Relaxed structures from a DFT study of Ni on Hf's site in HfO2 (P42/nmc)

They can include metastable forms and reference structures, such as a clean host or a free molecule. Learned potentials proposed many of the starting structures, and made any amorphous part.

A periodic cell (19 Hf, 1 Ni and 40 O atoms, charge -3, net moment 1 μB), relaxed in HSE06:
60
Lattice="3.5764 7.1528 -5.2019 3.5764 7.1528 5.2019 7.1528 -3.5764 -5.2019" pbc="T T T"
O 9.769 2.543 -8.048
O 8.102 4.57 -7.464
Hf 9.962 4.489 -6.534
Hf 6.369 4.437 -6.377
O 9.633 6.253 -5.56
O 6.343 2.609 -5.453
O 9.596 2.744 -5.526
O 6.32 6.31 -5.481
O 13.361 9.67 -5.437
O 4.589 4.434 -4.961
O 8.02 8.181 -5.029
O 8.103 0.859 -4.783
O 7.864 4.474 -4.77
O 11.173 8.05 -4.741
Hf 8.06 -1.059 -3.985
Hf 8.012 6.379 -3.995
Hf 4.423 2.662 -3.908
Hf 11.59 6.21 -3.878
Hf 11.634 9.832 -3.927
Hf 8.147 9.894 -3.868
Hf 8.06 2.668 -3.811
Hf 4.442 6.227 -3.848
O 6.261 6.008 -2.951
O 6.336 -0.74 -2.907
O 2.669 2.566 -2.885
O 6.169 2.651 -2.872
O 9.931 2.654 -2.893
O 9.727 6.001 -2.921
O 6.272 9.984 -2.947
O 9.91 9.892 -2.802
O 4.374 7.984 -2.558
O 8.171 8 -2.546
O 4.48 0.89 -2.371
O 8.201 11.663 -2.372
O 4.357 4.419 -2.324
O 11.55 7.86 -2.249
O 8.081 1.108 -2.14
O 8.012 4.173 -2.143
Hf 2.699 0.894 -1.374
Hf 6.177 4.543 -1.4
Hf 6.392 11.602 -1.417
Hf 6.264 0.966 -1.281
Hf 9.833 4.4 -1.307
Hf 9.768 8.029 -1.294
Ni 6.908 8.813 -1.315
Hf 2.572 4.492 -1.192
O 2.491 2.619 -0.323
O 9.929 6.252 -0.332
O 6.203 2.85 -0.208
O 6.284 5.996 -0.056
O 6.024 10.08 -0.133
O 0.817 0.753 0.157
O 8.082 8.04 0.246
O 4.194 4.49 0.289
O 4.26 8.025 0.272
O 8.367 4.464 0.405
Hf 4.598 6.29 1.281
Hf 8.053 6.265 1.322
O 6.305 6.349 2.384
O 4.483 8.023 2.826

A periodic cell (19 Hf, 1 Ni and 40 O atoms, charge -4), relaxed in HSE06 with forces of up to 0.14 eV/Å left:
60
Lattice="3.5764 7.1528 -5.2019 3.5764 7.1528 5.2019 7.1528 -3.5764 -5.2019" pbc="T T T"
O 9.756 2.66 -8.003
O 8.096 4.68 -7.356
Hf 10.017 4.534 -6.601
Hf 6.359 4.444 -6.332
O 9.606 2.8 -5.49
O 6.372 6.319 -5.477
O 9.616 6.25 -5.53
O 6.387 2.64 -5.393
O 13.352 9.601 -5.427
O 4.624 4.457 -4.985
O 7.963 8.247 -4.963
O 8.03 0.9 -4.828
O 11.18 7.996 -4.759
O 7.813 4.494 -4.669
Hf 8.041 -1.085 -4.091
Hf 4.398 2.614 -4.054
Hf 7.972 6.407 -3.973
Hf 11.553 6.155 -3.888
Hf 11.634 9.76 -3.947
Hf 7.987 2.68 -3.764
Hf 4.419 6.209 -3.84
Hf 8.168 9.907 -3.746
O 6.206 10.21 -3.197
O 6.391 -0.803 -2.881
O 9.9 2.652 -2.905
O 6.233 5.984 -2.918
O 9.689 5.998 -2.932
O 6.078 2.668 -2.832
O 9.973 9.925 -2.731
O 4.451 8.001 -2.617
O 8.159 8.055 -2.466
O 4.251 4.435 -2.382
O 8.226 11.729 -2.43
O 4.491 0.77 -2.277
O 11.585 7.886 -2.31
O 8.033 1.162 -2.13
O 7.956 4.137 -2.047
Hf 6.388 11.559 -1.511
Hf 2.659 0.888 -1.403
Hf 6.067 4.506 -1.391
Hf 6.243 0.968 -1.256
Hf 9.808 4.343 -1.296
Ni 7.079 8.987 -1.258
Hf 2.54 4.572 -1.171
Hf 9.801 8.037 -1.214
O 2.36 2.656 -0.5
O 10.068 6.188 -0.415
O 6.034 10.074 -0.201
O 6.253 2.842 -0.137
O 6.326 5.944 -0.029
O 0.851 0.676 0.102
O 4.234 4.467 0.208
O 4.299 8.022 0.203
O 8.376 7.895 0.407
O 8.478 4.437 0.504
Hf 4.571 6.282 1.25
Hf 8.032 6.2 1.434
O 6.255 9.526 2.169
O 6.246 6.385 2.376
O 4.421 8.005 2.782

A periodic cell (19 Hf, 1 Ni and 40 O atoms, net moment 2 μB), relaxed in HSE06 with forces of up to 0.17 eV/Å left:
60
Lattice="3.5764 7.1528 -5.2019 3.5764 7.1528 5.2019 7.1528 -3.5764 -5.2019" pbc="T T T"
O 9.896 2.835 -8.044
O 8.043 4.489 -7.531
Hf 6.321 4.428 -6.475
Hf 10.011 4.468 -6.47
O 6.143 2.646 -5.474
O 9.858 2.65 -5.451
O 6.241 6.255 -5.545
O 9.78 6.283 -5.451
O 13.356 9.847 -5.442
O 4.354 4.45 -4.977
O 8.01 8.062 -4.956
O 8.044 0.926 -4.943
O 8.02 4.433 -4.933
O 11.677 8.013 -4.924
Hf 8.129 -0.839 -3.91
Hf 4.461 2.68 -3.938
Hf 4.488 6.203 -3.921
Hf 8.016 6.245 -3.941
Hf 11.567 6.258 -3.863
Hf 8.062 9.85 -3.925
Hf 11.658 9.841 -3.916
Hf 8.081 2.686 -3.844
O 2.667 2.533 -2.95
O 6.257 5.891 -3.029
O 6.313 10.206 -3.007
O 6.244 2.781 -2.893
O 9.83 9.737 -2.871
O 6.38 -1.08 -2.83
O 9.865 2.584 -2.847
O 9.775 6.389 -2.844
O 4.593 0.863 -2.386
O 4.361 4.395 -2.369
O 7.988 0.938 -2.332
O 8.131 4.413 -2.306
O 7.852 8.047 -2.324
O 11.652 8.068 -2.342
O 8.171 11.698 -2.347
O 4.822 8.067 -2.121
Hf 2.727 0.888 -1.393
Hf 6.226 4.484 -1.4
Hf 9.738 8.043 -1.368
Hf 6.301 11.609 -1.377
Hf 2.642 4.486 -1.264
Hf 6.293 0.912 -1.232
Hf 9.829 4.48 -1.201
Ni 6.382 8.031 -1.052
O 6.085 6.353 -0.42
O 6.241 9.729 -0.369
O 2.66 2.674 -0.326
O 6.317 2.676 -0.263
O 9.814 6.302 -0.215
O 4.559 4.463 0.228
O 7.922 7.987 0.195
O 7.987 4.516 0.282
O 0.873 0.893 0.404
O 4.233 8.067 0.408
Hf 4.481 6.241 1.287
Hf 8.158 6.219 1.373
O 6.299 6.411 2.227
O 4.418 8.078 2.977

A periodic cell (19 Hf, 1 Ni and 40 O atoms, charge +3, net moment 1 μB), relaxed in HSE06 with forces of up to 0.39 eV/Å left:
60
Lattice="3.5764 7.1528 -5.2019 3.5764 7.1528 5.2019 7.1528 -3.5764 -5.2019" pbc="T T T"
O 9.762 2.721 -8.054
O 7.959 4.459 -7.62
Hf 9.737 4.452 -6.61
Hf 6.25 4.423 -6.515
O 10.206 2.819 -5.468
O 6.119 6.175 -5.509
O 13.389 9.948 -5.453
O 6.275 2.757 -5.363
O 9.971 6.15 -5.297
O 8.125 4.444 -5.042
O 8.23 1.009 -4.926
O 8.057 7.964 -4.923
O 11.842 7.971 -4.949
Hf 4.344 6.223 -3.995
Hf 8.105 -0.796 -3.938
Hf 8.096 6.182 -3.932
Hf 7.955 9.761 -3.885
Hf 11.559 9.871 -3.937
Hf 4.54 2.706 -3.778
Hf 8.012 2.72 -3.833
Hf 11.515 6.486 -3.584
O 6.255 6.214 -2.97
O 9.843 2.601 -2.866
O 2.696 2.683 -2.869
O 6.316 -0.993 -2.762
O 6.271 2.809 -2.783
O 9.751 9.733 -2.813
O 6.246 10.106 -2.843
O 9.703 6.433 -2.692
O 7.944 0.967 -2.353
O 4.472 4.534 -2.383
O 8.098 4.485 -2.385
O 4.535 7.883 -2.375
O 8.124 11.759 -2.41
O 4.542 0.892 -2.271
O 7.83 8.071 -2.31
O 11.606 8.077 -2.259
Ni 6.178 7.523 -1.748
Hf 6.238 11.783 -1.436
Hf 2.632 0.871 -1.345
Hf 6.278 4.37 -1.287
Hf 2.73 4.531 -1.261
Hf 6.281 0.776 -1.195
Hf 9.823 4.596 -1.222
Hf 9.652 8.136 -1.238
O 5.943 8.861 -0.491
O 6.153 6.294 -0.428
O 2.716 2.674 -0.26
O 6.385 2.584 -0.218
O 9.892 6.348 -0.154
O 0.911 0.934 0.243
O 4.579 4.381 0.234
O 7.972 4.564 0.236
O 7.708 11.454 0.173
O 8.197 8.12 0.349
O 5.024 8.444 0.308
Hf 4.504 6.128 1.303
Hf 8.127 6.353 1.341
O 6.286 6.46 2.242
O 4.367 8.148 2.788

A periodic cell (19 Hf, 1 Ni and 40 O atoms, charge +6, net moment 2 μB), relaxed in DD-RSH-CAM with forces of up to 0.17 eV/Å left:
60
Lattice="3.5764 7.1528 -5.2019 3.5764 7.1528 5.2019 7.1528 -3.5764 -5.2019" pbc="T T T"
O 10.049 2.852 -7.952
O 9.841 6.118 -7.918
O 7.993 4.362 -7.637
Hf 6.142 4.406 -6.561
Hf 9.706 4.373 -6.5
O 6.109 2.613 -5.388
O 6.294 6.193 -5.434
O 9.939 2.667 -5.311
O 9.951 6.103 -5.304
O 13.409 9.999 -5.33
O 8.041 4.366 -5.123
O 4.392 4.454 -5.122
O 8.057 0.938 -5.04
O 8.164 8.015 -4.905
O 11.739 8.042 -4.948
Hf 8.138 6.142 -4.072
Hf 4.504 6.169 -4.043
Hf 7.949 -0.823 -3.943
Hf 4.489 2.606 -3.862
Hf 8.077 2.682 -3.938
Hf 11.7 9.869 -3.884
Hf 11.676 6.25 -3.751
O 6.303 6.44 -2.931
O 6.796 9.248 -2.884
O 6.367 2.564 -2.791
O 9.825 9.686 -2.804
O 2.739 2.636 -2.685
O 9.747 2.675 -2.675
O 9.737 6.525 -2.718
O 4.571 4.409 -2.556
O 8.084 4.544 -2.549
O 7.905 11.489 -2.521
O 8.192 0.597 -2.385
O 11.825 8.154 -2.389
O 4.532 0.809 -2.292
O 7.345 8.564 -1.99
O 4.671 8.452 -1.882
O 6.219 6.365 -1.529
Hf 6.355 4.272 -1.436
Hf 6.35 0.727 -1.256
Hf 2.885 4.514 -1.335
Hf 9.709 4.627 -1.278
Hf 10.109 8.096 -1.299
Hf 2.708 0.977 -1.172
Hf 6.234 11.813 -1.208
Ni 6.113 8.12 -0.717
O 6.397 2.598 -0.236
O 2.872 2.834 -0.097
O 9.883 6.334 -0.085
O 6.197 9.893 -0.069
O 7.909 4.603 0.14
O 4.815 4.655 0.071
O 7.627 7.907 0.351
O 1.127 0.939 0.483
O 4.832 7.934 0.565
Hf 4.749 2.834 1.016
Hf 4.346 6.19 1.458
Hf 8.052 6.217 1.484
O 6.192 6.127 2.348
O 4.393 8.168 3.046

A periodic cell (19 Hf, 1 Ni and 40 O atoms), relaxed in DD-RSH-CAM with forces of up to 0.11 eV/Å left:
60
Lattice="3.5764 7.1528 -5.2019 3.5764 7.1528 5.2019 7.1528 -3.5764 -5.2019" pbc="T T T"
O 9.889 2.64 -8.158
O 8.065 4.393 -7.544
Hf 6.219 4.419 -6.656
Hf 9.815 4.598 -6.343
O 9.734 2.648 -5.551
O 6.366 2.715 -5.553
O 6.166 6.135 -5.515
O 13.497 9.823 -5.533
O 9.753 6.451 -5.377
O 4.368 4.309 -5.023
O 11.769 8.036 -4.951
O 7.977 0.816 -4.902
O 8.126 4.546 -4.897
O 7.858 8.07 -4.795
O 11.205 4.537 -4.728
Hf 8.049 2.68 -4.055
Hf 4.457 6.133 -4.041
Hf 8.066 9.959 -4.044
Hf 4.526 2.58 -3.884
Hf 11.606 6.29 -3.874
Hf 11.627 9.836 -3.867
Hf 7.999 -0.956 -3.791
Hf 8.098 6.32 -3.792
O 2.696 2.791 -2.966
O 9.787 9.881 -2.96
O 6.34 2.545 -2.933
O 9.755 2.813 -2.928
O 6.178 6.532 -2.877
O 6.342 9.561 -2.88
O 6.209 -0.912 -2.769
O 9.889 6.277 -2.767
O 4.586 4.495 -2.445
O 7.935 11.596 -2.444
O 8.131 0.725 -2.326
O 7.964 4.64 -2.323
O 11.609 8.126 -2.344
O 4.416 0.92 -2.241
O 8.051 7.848 -2.083
O 4.47 8.25 -2.08
Ni 6.26 8.05 -1.721
Hf 2.725 4.52 -1.452
Hf 6.3 0.962 -1.39
Hf 9.795 4.404 -1.39
Hf 6.242 4.719 -1.234
Hf 6.277 11.382 -1.236
Hf 2.685 0.892 -1.117
Hf 9.859 7.917 -1.144
O 6.216 6.628 -0.421
O 6.307 9.47 -0.425
O 6.173 2.697 -0.336
O 2.784 2.802 -0.317
O 9.923 6.065 -0.174
O 4.576 4.633 0.181
O 7.901 4.486 0.254
O 1.089 0.869 0.41
O 8.469 7.98 0.471
Hf 8.065 6.232 1.331
Hf 4.417 6.362 1.321
O 6.246 6.15 2.24
O 4.527 8.015 2.965

A periodic cell (19 Hf, 1 Ni and 40 O atoms), relaxed in DD-RSH-CAM with forces of up to 0.12 eV/Å left:
60
Lattice="3.5764 7.1528 -5.2019 3.5764 7.1528 5.2019 7.1528 -3.5764 -5.2019" pbc="T T T"
O 9.84 2.607 -8.077
O 8.088 4.441 -7.536
Hf 6.314 4.436 -6.581
Hf 9.88 4.474 -6.419
O 6.055 6.175 -5.583
O 9.755 2.615 -5.454
O 13.471 9.886 -5.456
O 6.342 2.751 -5.444
O 9.845 6.305 -5.395
O 8.027 0.848 -4.919
O 8.076 4.515 -4.919
O 7.928 7.997 -4.891
O 11.684 8.066 -4.927
Hf 8.05 2.681 -3.995
Hf 4.449 6.235 -3.98
Hf 8.06 9.884 -3.989
Hf 11.571 6.235 -3.936
Hf 11.612 9.836 -3.86
Hf 7.991 -0.904 -3.786
Hf 8.102 6.269 -3.78
Hf 4.569 2.658 -3.748
O 2.646 2.628 -3.021
O 6.221 6.182 -2.969
O 6.295 9.885 -2.974
O 9.81 9.889 -2.861
O 6.206 -0.847 -2.78
O 9.743 2.634 -2.803
O 6.359 2.733 -2.797
O 9.894 6.2 -2.788
O 4.377 8.082 -2.355
O 8.035 0.803 -2.3
O 4.486 0.997 -2.256
O 4.469 4.401 -2.324
O 8.071 4.559 -2.3
O 8.131 7.957 -2.324
O 11.568 8.065 -2.34
O 8.047 11.688 -2.329
Ni 6.256 8.041 -1.772
Hf 2.615 4.508 -1.396
Hf 6.28 0.87 -1.28
Hf 6.259 4.438 -1.314
Hf 9.824 4.502 -1.281
Hf 6.266 11.666 -1.301
Hf 2.686 0.897 -1.247
Hf 9.786 8.048 -1.212
O 6.507 6.439 -0.469
O 6.019 9.66 -0.486
O 2.904 2.778 -0.389
O 6.214 2.637 -0.245
O 9.832 6.214 -0.191
O 1.023 0.958 0.297
O 7.997 4.456 0.277
O 4.768 4.646 0.282
O 7.772 11.46 0.281
O 4.209 7.986 0.379
O 8.315 8.112 0.394
Hf 8.102 6.283 1.269
Hf 4.384 6.295 1.453
O 6.303 6.317 2.194
O 4.466 7.954 2.936

A periodic cell (19 Hf, 1 Ni and 40 O atoms, charge -1, net moment 3 μB), relaxed in DD-RSH-CAM:
60
Lattice="3.5764 7.1528 -5.2019 3.5764 7.1528 5.2019 7.1528 -3.5764 -5.2019" pbc="T T T"
O 9.869 2.762 -8.084
O 8.046 4.421 -7.535
Hf 6.308 4.468 -6.515
Hf 9.914 4.474 -6.493
O 9.789 2.635 -5.494
O 6.313 2.726 -5.495
O 6.244 6.236 -5.501
O 9.836 6.314 -5.503
O 13.404 9.839 -5.474
O 7.992 0.87 -4.925
O 4.368 4.431 -4.923
O 8.108 4.491 -4.925
O 11.712 8.034 -4.927
O 7.991 8.053 -4.9
Hf 8.067 -0.901 -3.883
Hf 4.463 2.668 -3.881
Hf 8.049 2.68 -3.922
Hf 4.48 6.232 -3.913
Hf 11.597 6.246 -3.935
Hf 8.03 6.262 -3.882
Hf 11.624 9.833 -3.887
Hf 8.04 9.859 -3.914
O 6.244 6.003 -2.953
O 6.275 10.089 -2.954
O 6.277 -1 -2.885
O 2.649 2.621 -2.904
O 9.835 2.622 -2.884
O 6.262 2.742 -2.884
O 9.821 6.364 -2.886
O 9.803 9.754 -2.882
O 4.494 0.914 -2.303
O 8.004 0.907 -2.317
O 4.412 4.422 -2.304
O 8.094 4.459 -2.317
O 7.891 8.029 -2.276
O 4.629 8.06 -2.278
O 11.629 8.096 -2.333
O 8.109 11.669 -2.304
Hf 2.685 0.892 -1.301
Hf 6.263 0.936 -1.294
Hf 9.834 4.424 -1.294
Hf 2.636 4.469 -1.313
Hf 6.252 4.543 -1.315
Ni 6.26 8.044 -1.3
Hf 9.759 8.04 -1.292
Hf 6.269 11.546 -1.315
O 2.704 2.701 -0.299
O 6.274 2.674 -0.271
O 9.842 6.199 -0.301
O 6.28 6.412 -0.324
O 6.246 9.677 -0.325
O 0.955 0.884 0.301
O 4.579 4.506 0.279
O 7.964 4.481 0.275
O 4.221 8.035 0.35
O 8.303 8.055 0.352
Hf 4.481 6.27 1.32
Hf 8.076 6.268 1.268
O 6.295 6.319 2.298
O 4.451 8.025 2.898

A periodic cell (19 Hf, 1 Ni and 40 O atoms, charge -2, net moment 2 μB), relaxed in DD-RSH-CAM:
60
Lattice="3.5764 7.1528 -5.2019 3.5764 7.1528 5.2019 7.1528 -3.5764 -5.2019" pbc="T T T"
O 9.839 2.57 -8.124
O 8.138 4.504 -7.523
Hf 6.336 4.435 -6.546
Hf 9.897 4.486 -6.424
O 9.759 2.624 -5.537
O 6.366 2.679 -5.544
O 6.271 6.186 -5.452
O 9.788 6.326 -5.486
O 13.418 9.786 -5.511
O 8.043 0.828 -4.899
O 4.438 4.398 -4.879
O 8.086 4.471 -4.895
O 7.969 8.043 -4.889
O 11.679 7.992 -4.923
Hf 8.069 -0.977 -3.879
Hf 4.456 2.6 -3.888
Hf 8.072 2.644 -3.929
Hf 4.503 6.197 -3.859
Hf 11.655 6.208 -3.895
Hf 8.078 6.258 -3.871
Hf 8.07 9.818 -3.864
Hf 11.653 9.793 -3.935
O 6.289 -0.8 -2.88
O 6.273 2.586 -2.935
O 9.868 2.784 -2.944
O 6.286 6.208 -2.859
O 9.86 6.168 -2.866
O 6.282 9.873 -2.866
O 9.883 9.985 -2.943
O 2.686 2.729 -2.849
O 4.44 0.918 -2.288
O 8.125 0.934 -2.293
O 8.027 4.442 -2.291
O 4.506 4.468 -2.269
O 4.412 8.038 -2.342
O 11.581 8.041 -2.329
O 8.169 8.063 -2.342
O 8.054 11.635 -2.267
Ni 6.288 8.017 -1.529
Hf 6.301 0.924 -1.382
Hf 9.851 4.369 -1.373
Hf 2.655 4.439 -1.337
Hf 2.706 0.848 -1.199
Hf 6.27 4.586 -1.214
Hf 9.827 7.949 -1.213
Hf 6.3 11.433 -1.212
O 2.694 2.681 -0.262
O 6.275 2.66 -0.308
O 9.925 6.121 -0.277
O 6.283 6.343 -0.198
O 6.279 9.67 -0.209
O 0.998 0.82 0.305
O 4.521 4.478 0.317
O 8.032 4.452 0.283
O 4.196 8.026 0.382
O 8.368 7.995 0.386
Hf 8.063 6.225 1.311
Hf 4.537 6.264 1.318
O 6.302 6.221 2.37
O 4.551 8.027 2.908

A periodic cell (19 Hf, 1 Ni and 40 O atoms, charge -3, net moment 1 μB), relaxed in DD-RSH-CAM:
60
Lattice="3.5764 7.1528 -5.2019 3.5764 7.1528 5.2019 7.1528 -3.5764 -5.2019" pbc="T T T"
O 9.769 2.532 -8.058
O 8.102 4.57 -7.463
Hf 9.95 4.489 -6.529
Hf 6.369 4.444 -6.381
O 9.638 6.258 -5.561
O 6.343 2.616 -5.465
O 9.605 2.737 -5.531
O 6.327 6.309 -5.485
O 13.371 9.678 -5.444
O 4.594 4.437 -4.952
O 8.021 8.175 -5.023
O 8.106 0.863 -4.785
O 7.873 4.471 -4.776
O 11.176 8.05 -4.743
Hf 8.061 -1.048 -3.981
Hf 8.015 6.373 -3.993
Hf 4.426 2.661 -3.905
Hf 11.593 6.212 -3.876
Hf 11.633 9.835 -3.928
Hf 8.137 9.889 -3.867
Hf 8.062 2.669 -3.815
Hf 4.443 6.232 -3.847
O 6.264 6.011 -2.95
O 6.332 -0.735 -2.913
O 2.669 2.567 -2.883
O 6.177 2.651 -2.878
O 9.926 2.657 -2.897
O 9.733 5.999 -2.925
O 6.267 9.985 -2.946
O 9.909 9.903 -2.814
O 4.364 7.987 -2.553
O 8.183 8 -2.55
O 4.479 0.897 -2.365
O 8.196 11.663 -2.36
O 4.361 4.421 -2.317
O 11.554 7.86 -2.245
O 8.075 1.107 -2.14
O 8.022 4.183 -2.148
Hf 2.698 0.892 -1.37
Hf 6.184 4.54 -1.4
Hf 6.383 11.6 -1.412
Hf 6.259 0.966 -1.279
Hf 9.841 4.403 -1.306
Hf 9.773 8.031 -1.297
Ni 6.843 8.745 -1.317
Hf 2.577 4.485 -1.193
O 2.493 2.619 -0.322
O 9.93 6.251 -0.336
O 6.197 2.847 -0.217
O 6.284 5.996 -0.057
O 6.026 10.084 -0.122
O 0.823 0.762 0.166
O 4.192 4.487 0.298
O 4.257 8.027 0.277
O 8.091 8.041 0.252
O 8.368 4.467 0.403
Hf 4.592 6.287 1.282
Hf 8.055 6.27 1.322
O 6.305 6.355 2.377
O 4.486 8.02 2.83

A periodic cell (19 Hf, 1 Ni and 40 O atoms, net moment 2 μB), relaxed in DD-RSH-CAM with forces of up to 0.14 eV/Å left:
60
Lattice="3.5764 7.1528 -5.2019 3.5764 7.1528 5.2019 7.1528 -3.5764 -5.2019" pbc="T T T"
O 9.813 2.809 -8.05
O 8.039 4.547 -7.54
Hf 6.311 4.383 -6.486
Hf 9.915 4.455 -6.444
O 6.341 6.216 -5.624
O 6.245 2.653 -5.453
O 9.826 2.61 -5.443
O 9.754 6.292 -5.448
O 13.33 9.866 -5.428
O 8.023 0.856 -4.882
O 4.382 4.448 -4.936
O 8.087 4.414 -4.941
O 11.644 8.028 -4.886
O 8.001 8.068 -4.92
Hf 8.037 6.239 -3.959
Hf 8.122 -0.964 -3.914
Hf 4.451 2.611 -3.945
Hf 8.058 2.648 -3.859
Hf 4.441 6.207 -3.855
Hf 8.087 9.844 -3.901
Hf 11.613 9.88 -3.934
Hf 11.601 6.249 -3.846
O 6.262 5.956 -3.025
O 2.694 2.593 -2.888
O 6.222 2.794 -2.868
O 6.295 10.002 -2.869
O 6.391 -0.977 -2.792
O 9.86 2.627 -2.828
O 9.78 6.333 -2.83
O 9.851 9.796 -2.847
O 4.562 0.873 -2.326
O 8.034 0.988 -2.278
O 8.105 4.396 -2.327
O 4.372 4.494 -2.312
O 4.639 8.033 -2.282
O 11.626 8.013 -2.299
O 7.937 8.082 -2.333
O 8.129 11.692 -2.316
Ni 6.299 8.29 -1.461
Hf 6.244 4.425 -1.403
Hf 2.719 0.881 -1.35
Hf 2.629 4.443 -1.27
Hf 9.84 4.442 -1.297
Hf 9.759 7.978 -1.284
Hf 6.301 11.614 -1.3
Hf 6.305 0.887 -1.242
O 6.055 6.518 -0.583
O 2.685 2.675 -0.267
O 6.282 2.654 -0.252
O 6.255 9.747 -0.298
O 9.882 6.176 -0.213
O 0.979 0.823 0.306
O 4.592 4.484 0.265
O 7.856 4.575 0.255
O 8.197 7.971 0.289
O 4.164 8.077 0.383
Hf 4.425 6.268 1.283
Hf 8.215 6.254 1.402
O 6.289 6.471 2.053
O 4.446 8.079 2.921

A periodic cell (19 Hf, 1 Ni and 40 O atoms, charge +3, net moment 5 μB), relaxed in DD-RSH-CAM with forces of up to 0.12 eV/Å left:
60
Lattice="3.5764 7.1528 -5.2019 3.5764 7.1528 5.2019 7.1528 -3.5764 -5.2019" pbc="T T T"
O 9.748 2.663 -8.056
O 7.941 4.422 -7.603
Hf 9.754 4.473 -6.645
Hf 6.234 4.389 -6.472
O 10.22 2.861 -5.481
O 6.13 6.189 -5.506
O 13.418 9.938 -5.48
O 6.288 2.674 -5.363
O 9.924 6.154 -5.343
O 8.069 4.428 -5.019
O 8.033 7.942 -4.98
O 8.37 1.003 -4.852
O 11.801 8.009 -4.911
Hf 4.307 6.254 -4.035
Hf 8.103 -0.836 -3.892
Hf 8.043 6.169 -3.925
Hf 7.939 9.744 -3.941
Hf 11.527 9.859 -3.886
Hf 4.601 2.669 -3.823
Hf 8.046 2.729 -3.819
Hf 11.554 6.528 -3.558
O 9.889 2.634 -2.868
O 6.133 5.98 -2.942
O 6.257 -0.945 -2.791
O 6.297 2.8 -2.769
O 2.789 2.948 -2.846
O 9.693 9.718 -2.801
O 6.275 10.074 -2.831
O 9.715 6.403 -2.742
O 8.14 4.477 -2.356
O 4.566 4.598 -2.449
O 4.489 7.945 -2.418
O 7.779 7.919 -2.42
O 8.15 11.767 -2.447
O 7.973 0.946 -2.324
O 4.527 0.962 -2.327
O 11.54 8.09 -2.192
Ni 6.131 7.546 -1.675
Hf 6.28 11.789 -1.463
Hf 2.68 0.842 -1.315
Hf 9.55 8.088 -1.318
Hf 6.271 0.787 -1.217
Hf 6.387 4.378 -1.231
Hf 2.656 4.541 -1.187
Hf 9.898 4.601 -1.239
O 6.164 6.257 -0.353
O 5.901 8.998 -0.404
O 2.699 2.639 -0.25
O 6.348 2.583 -0.188
O 9.899 6.367 -0.178
O 7.786 11.448 0.119
O 0.893 0.935 0.233
O 4.512 4.361 0.186
O 7.992 4.53 0.252
O 8.129 8.112 0.283
O 5.04 8.484 0.397
Hf 4.551 6.106 1.25
Hf 8.074 6.352 1.295
O 6.294 6.466 2.268
O 4.452 8.242 2.83

A periodic cell (20 Hf and 40 O atoms), relaxed in DD-RSH-CAM with forces of up to 0.11 eV/Å left:
60
Lattice="3.5764 7.1528 -5.2019 3.5764 7.1528 5.2019 7.1528 -3.5764 -5.2019" pbc="T T T"
O 9.828 2.716 -8.086
O 8.048 4.512 -7.528
Hf 6.264 4.478 -6.501
Hf 9.839 4.471 -6.51
O 6.239 2.687 -5.485
O 9.854 2.686 -5.483
O 6.275 6.261 -5.471
O 9.813 6.263 -5.485
O 13.395 9.836 -5.485
O 8.043 0.909 -4.929
O 4.469 4.486 -4.931
O 8.053 4.462 -4.928
O 11.617 8.04 -4.93
O 8.042 8.061 -4.93
Hf 8.054 -0.895 -3.924
Hf 4.477 2.685 -3.923
Hf 8.053 2.683 -3.885
Hf 4.476 6.262 -3.89
Hf 8.051 6.258 -3.924
Hf 11.629 6.262 -3.883
Hf 8.052 9.837 -3.889
Hf 11.628 9.838 -3.925
O 6.276 -0.882 -2.883
O 2.699 2.69 -2.879
O 6.253 2.721 -2.882
O 9.854 2.694 -2.884
O 6.273 6.255 -2.875
O 9.828 6.295 -2.882
O 9.852 9.841 -2.882
O 6.252 9.875 -2.879
O 4.483 0.902 -2.33
O 8.046 0.94 -2.328
O 4.467 4.505 -2.331
O 8.058 4.475 -2.327
O 4.486 8.05 -2.329
O 11.636 8.048 -2.331
O 8.042 8.088 -2.326
O 8.06 11.626 -2.33
Hf 2.689 0.893 -1.31
Hf 6.265 0.899 -1.297
Hf 2.689 4.471 -1.298
Hf 6.262 4.477 -1.31
Hf 9.841 4.471 -1.3
Hf 6.265 8.049 -1.293
Hf 9.844 8.051 -1.31
Hf 6.266 11.623 -1.315
O 2.663 2.685 -0.28
O 6.271 2.69 -0.281
O 6.231 6.264 -0.276
O 9.854 6.263 -0.28
O 6.273 9.839 -0.279
O 0.893 0.887 0.27
O 4.462 4.463 0.271
O 8.046 4.487 0.273
O 8.046 8.038 0.271
O 4.46 8.062 0.272
Hf 4.48 6.259 1.277
Hf 8.056 6.261 1.32
O 6.254 6.288 2.329
O 4.469 8.087 2.873

A periodic cell (19 Hf, 1 Ni and 40 O atoms, charge +5, net moment 1 μB), relaxed in HSE06 with forces of up to 0.35 eV/Å left:
60
Lattice="3.5764 7.1528 -5.2019 3.5764 7.1528 5.2019 7.1528 -3.5764 -5.2019" pbc="T T T"
O 10.042 2.838 -7.953
O 8.006 4.354 -7.605
Hf 6.153 4.41 -6.578
Hf 9.727 4.371 -6.484
O 6.207 2.672 -5.387
O 6.304 6.184 -5.449
O 6.384 -0.94 -5.295
O 9.903 2.643 -5.306
O 9.961 6.125 -5.313
O 13.431 9.97 -5.308
O 4.425 4.424 -5.097
O 8.084 4.398 -5.085
O 8.011 0.897 -4.95
O 8.155 8.031 -4.888
O 11.687 8.072 -4.903
O 4.763 8.061 -4.726
Hf 8.162 6.162 -4.053
Hf 4.513 6.149 -4.037
Hf 7.957 -0.889 -3.868
Hf 4.48 2.562 -3.905
Hf 8.054 2.688 -3.948
Hf 11.702 6.264 -3.807
Hf 11.676 9.873 -3.839
O 6.309 6.475 -2.909
O 6.711 9.33 -2.941
O 6.353 2.547 -2.779
O 9.807 9.689 -2.798
O 6.217 -0.979 -2.718
O 2.735 2.645 -2.72
O 9.71 2.667 -2.658
O 9.736 6.513 -2.709
O 4.579 4.436 -2.543
O 8.056 4.553 -2.535
O 7.904 11.51 -2.496
O 8.187 0.553 -2.311
O 4.49 0.832 -2.286
O 11.794 8.162 -2.325
O 7.305 8.611 -2.074
O 4.566 8.46 -2.032
O 6.219 6.417 -1.492
Hf 6.339 4.285 -1.417
Hf 2.878 4.519 -1.355
Hf 6.324 0.751 -1.258
Hf 9.709 4.561 -1.298
Hf 2.703 0.98 -1.167
Hf 10.056 8.046 -1.197
Hf 6.219 11.736 -1.133
Ni 6.103 8.157 -0.782
O 6.37 2.616 -0.24
O 2.89 2.843 -0.146
O 6.214 9.846 -0.109
O 7.9 4.589 0.148
O 4.82 4.692 0.093
O 7.973 7.909 0.254
O 4.792 7.93 0.493
Hf 4.735 2.866 1.031
Hf 8.066 6.249 1.429
Hf 4.33 6.229 1.489
O 6.211 6.139 2.294
O 4.4 8.097 3.011
